Experiment gives SiP (Cmc21) a band gap of 1.71 eV. HSE06 gives orthorhombic SiP (Cmc21) a calculated minimum vertical gap between the valence and conduction bands of 1.97 eV.
r²SCAN gives Sr<sub>16</sub>Hf<sub>7</sub>PoO<sub>32</sub> (P2/m) a net magnetic moment μ of 0.00 μB per atom.
r²SCAN predicts that the (010) surface of InAl<sub>3</sub>P<sub>4</sub> (Pmn2<sub>1</sub>) has an ionization potential (IP) of 5.75 eV.
r²SCAN gives Ca<sub>4</sub>Fe<sub>6</sub>Ni<sub>5</sub> (P-62m) a ΔE<sub>f</sub> of 0.09 eV/atom.